{"formula": "Al3InS4Se2", "sg": "Cm, no. 8", "xc": "SevenNet-0 (machine-learned potential)", "atomic volume [Å3/atom]": 27.4}
{"formula": "B8 aluminum arsenide", "case": "ε_biax = -2.4% in the (0001) plane", "xc": "optB88-vdW", "remark": "without LO-TO splitting", "highest phonon wavenumber at q = 0 (without LO–TO splitting) [cm⁻¹]": 309, "observed": "unstrained AlAs (zinc blende, F-43m): highest zone-centre phonon = 363 cm⁻¹ (Raman)"}
{"formula": "YPd2Zn", "sg": "Fm-3m", "xc": "HSE06 hybrid DFT", "near-Fermi-level density of states (DOS, window half-width ≈ 0.2 eV) [states/eV per atom]": 0.469, "average Fermi velocity [10⁵ m/s]": 7.908}
{"formula": "Ag6Al", "sg": "C2/m, no. 12", "xc": "GGA-PBEsol", "compression modulus [GPa]": 119}
{"formula": "SrZnAsI", "sg": "R-3m", "xc": "DFT-LDA", "remark": "doubtful: it includes the strain energy of another functional's geometry", "formation energy per atom [eV per atom]": -1.14}
{"formula": "Ba3RhO6", "sg": "C2/m, no. 12", "xc": "r2SCAN meta-GGA", "remark": "not the ground state", "atomic volume [Å3/atom]": 16.7}
{"formula": "ScAlB4", "sg": "P6/mmm, no. 191", "case": "m/n superlattice, m = 2, n = 2", "xc": "mBEEF", "atomic volume [Å3/atom]": 9.2}
{"formula": "MoVW2", "sg": "F-43m, no. 216", "xc": "GGA-PBEsol", "λ": 0.211, "electronic mean free path at room temperature [nm]": 20.23}
{"formula": "Sn3S2Se4", "sg": "P3m1", "case": "-1% uniaxial strain along [0001]", "xc": "SevenNet-l3i5+D3(BJ) (machine-learned potential)", "remark": "without LO-TO splitting", "highest phonon wavenumber at q = 0 (without LO–TO splitting) [cm⁻¹]": 298}
{"formula": "Hg4SSe2Te", "sg": "P-4m2", "xc": "Stillinger-Weber (force field)", "compression modulus [GPa]": 51}
{"formula": "La3O4Br", "sg": "P4/mmm, no. 123", "xc": "r2SCAN meta-GGA", "effective mass of electrons [m₀]": 0.53}
{"formula": "SrV2O6", "sg": "C2/m", "xc": "PBEsol+U", "direction-averaged optical dielectric constant": 4.843, "n∞ (orientational average)": 2.201}